rock salt CaSe (space group Fm-3m, cubic), at 2 GPa
functional: PBEsol+D3
calculated E$_g$^dir: 2.967 eV
lab value: CaSe (NaCl type, Fm-3m) at ambient pressure: smallest direct gap = 4.9 eV (single crystal, 2 K, direct gap at X point)

B3 AlP
functional: PBEsol+D3(BJ)
calculated E$_g$^dir: 3.560 eV
lab value: smallest direct gap = 3.62 eV (experimental value from Madelung's handbook)

zinc-blende GaAs (space group F-43m), -1.2% uniaxial strain along [110]
functional: GW (G0W0 from PBE)
calculated E$_g$^dir: 1.320 eV
lab value: unstrained GaAs (F-43m): band gap = 1.42 eV (300 K, bulk)

BeTe (space group F-43m, cubic), +2.25% biaxial strain in the (001) plane
functional: mBJ
calculated E$_g$^dir: 4.036 eV
lab value: unstrained BeTe (F-43m): smallest direct gap = 4.2 eV

PbSnSeTe (space group R3m, rhombohedral)
functional: PBEsol
remark: doubtful: the gap is so narrow that the bands may be crossed or inverted
calculated E$_g$^dir: 0.097 eV

vacancy-ordered double perovskite Cs$_2$TeI$_6$, +0.8% biaxial strain in the (001) plane
functional: HSE06@PBE
calculated E$_g$^dir: 2.171 eV

zinc-blende ZnS (space group F-43m)
functional: revPBE+D3(BJ)
calculated E$_g$^dir: 2.326 eV
lab value: band gap = 3.84 eV (β, zincblende)

cubic BP, +0.75% uniaxial strain along [111]
functional: GFN1-xTB (tight binding)
calculated E$_g$^dir: 3.071 eV
lab value: BP (F-43m): smallest direct gap = 4.25 eV (film, photo- and electroreflectance)